DFT results

[HISS] HfPt2Ga (space group P63/mmc), +1.5% biaxial strain in the (11-20) plane: calculated bandgap energy = 0.0 eV
[PBEsol] TiS (titanium monosulfide) (space group P6_3/mmc, No. 194), shear strain of +4.5% between the [11-20] and [1-100] directions: calculated bandgap energy = 0.0 eV
[HSE06] hexagonal gallium phosphide: calculated bandgap energy = 2.2 eV; vs expt.: GaP (wurtzite, P63mc): band gap 2.13 eV (nanostructure, 4 K)
[DD-RSH-CAM] BeNa2GeSe3S (space group P1, No. 1), biaxial ε∥ = +1.5%, (001) plane: calculated bandgap energy = 3.8 eV
[LDA] Cd3S2Se (space group P31m, No. 157): calculated bandgap energy = 0.6 eV
[LDA] TaO (space group P4/nmm), -1.2% uniaxial strain along [001]: calculated bandgap energy = 0.0 eV
[vdW-DF-cx] In2GeTe (space group I-42d), +0.8% biaxial strain in the (001) plane: calculated bandgap energy = 0.0 eV
[optB86b-vdW] In5P4Sb (space group Imm2), -3.6% biaxial strain in the (100) plane: calculated bandgap energy = 0.3 eV
[HSE06] NiO (nickel(II) oxide) (space group R-3m, No. 166): calculated bandgap energy = 4.5 eV; vs expt.: band gap 4.0 eV (powder, O K-edge x-ray emission and absorption)
[HSE06] Ga4BP4Sb (space group R3m, No. 160), at 6 GPa: calculated bandgap energy = 0.0 eV
[LDA] CdAg2GeSe3Te (space group Cm, No. 8): calculated bandgap energy = 0.0 eV
[LDA] SiCl3 (space group R-3, No. 148): calculated bandgap energy = 4.5 eV
[HSE06] CdHg5S2Se4 (space group P1): calculated bandgap energy = 0.3 eV
[HSE06] In3Ir2TiZr2 (space group Amm2, No. 38): calculated bandgap energy = 0.0 eV
[rev-vdW-DF2] WTa5 (space group P-3m1, No. 164), at 8 GPa: calculated bandgap energy = 0.0 eV
[HSE06] MoCs2OBr5 (space group I4mm, No. 107): calculated bandgap energy = 2.5 eV
[r2SCANh] TiSrF5 (space group C2/c, No. 15), at 4.5 GPa: calculated bandgap energy = 2.5 eV
[HISS] YRbSTe (space group R3m, No. 160): calculated bandgap energy = 2.3 eV
[r²SCAN] AuCaLa3 (space group Pm-3m, No. 221), lattice parameters set to Sr3CaAu values: calculated bandgap energy = 0.0 eV
[LDA] TiIrRhPt (space group Pmmm), -1.5% uniaxial strain along [100]: calculated bandgap energy = 0.0 eV
[HSE06] Al2TiSi (space group I4/mmm, No. 139), lattice parameters set to ZrAl2Si values: calculated bandgap energy = 0.0 eV
[GW (G0W0@r2SCAN)] CaY2O4 (space group Cmcm): calculated bandgap energy = 5.1 eV
[r2SCAN0+SOC] beta-tellurium trioxide, biaxial ε∥ = -3%, (11-20) plane: calculated bandgap energy = 4.5 eV; vs expt.: unstrained TeO3 (VF3-type rhombohedral (phase I, beta-TeO3), R-3c): band gap 3.25 eV (powder)
[HSE06] InZnAg2La (space group Cmcm, No. 63): calculated bandgap energy = 0.0 eV